HSE06 gives CdBrCl (Pnma, #62) a calculated VBM–CBM gap of 3.79 eV.
DD-r2SCANH with spin-orbit coupling gives CsAuF6 (R-3, #148) a calculated VBM–CBM gap of 7.31 eV.
HSE06 gives RbK3S4 (C2) a calculated VBM–CBM gap of 3.10 eV.
When MgTe (P63mc) is measured, the band gap is 3.49 eV (β, wurtzite, direct). HSE06 predicts that wurtzite MgTe (P63mc, #186) has a calculated VBM–CBM gap of 3.37 eV.
HSE06 predicts that NaMgGeSe3 (P-31m, #162) has a calculated VBM–CBM gap of 2.91 eV.
HSE06 gives BaInGeH (R-3m) a calculated VBM–CBM gap of 0.00 eV.
r2SCAN+rVV10 gives BaLuScTe4 (Pnma) a calculated VBM–CBM gap of 0.83 eV.
HSE06 gives Pb2CdO2Cl2 (C2/m, #12) a calculated VBM–CBM gap of 3.35 eV.
QSGW predicts that RbAlO2 (Fd-3m) has a calculated VBM–CBM gap of 8.31 eV.
HSE06+D3 gives ZrS2Cl2 (C2/m, #12) a calculated VBM–CBM gap of 2.27 eV.
r2SCAN gives Sr2PO3N (C2/m, #12) a calculated VBM–CBM gap of 4.39 eV.
r2SCAN+rVV10 predicts that CsThNi4Ge4 (P4/mmm, #123) has a calculated VBM–CBM gap of 0.00 eV.
HSE06 gives Li3AgRe4O8F16 (P1, #1) a calculated VBM–CBM gap of 2.47 eV.
r2SCAN+rVV10 predicts that SnTeO5 (P21/c, #14) has a calculated VBM–CBM gap of 1.29 eV.
PBE predicts that ReIr (Pmma) has a calculated VBM–CBM gap of 0.00 eV.
HSE06 with spin-orbit coupling gives HfSi2PoO8 (I-4m2, #119) a calculated VBM–CBM gap of 3.90 eV.
DD-r2SCANH with spin-orbit coupling gives CsSr2Nb3O10 (P4/mmm) a calculated VBM–CBM gap of 3.80 eV.
r2SCAN+rVV10 gives TlBiO2 (P2/c) a calculated VBM–CBM gap of 1.25 eV.
r2SCAN+rVV10 gives Na2BaPbS4 (I-42m, #121) a calculated VBM–CBM gap of 1.99 eV.
HSE06 predicts that TlZnGaS4 (I-4, #82) has a calculated VBM–CBM gap of 2.11 eV.
In the lab, ZnIn2Se4 (I-4) shows a band gap of 1.82 eV. HSE06 gives defect chalcopyrite ZnIn2Se4 a calculated VBM–CBM gap of 1.94 eV.
When SnO2 (rutile, P42/mnm) is measured, the band gap is 3.7 eV. HSE06+D3 predicts that SnO2 (P42/nmc, #137) has a calculated VBM–CBM gap of 2.90 eV.
In experiments on HfNCl (R-3m), the band gap is 3.5 eV (β, indirect, approximate). HSE06 gives HfNCl (R-3m, #166) a calculated VBM–CBM gap of 3.22 eV.
r2SCAN gives SbB3O6 (C2) a calculated VBM–CBM gap of 4.46 eV.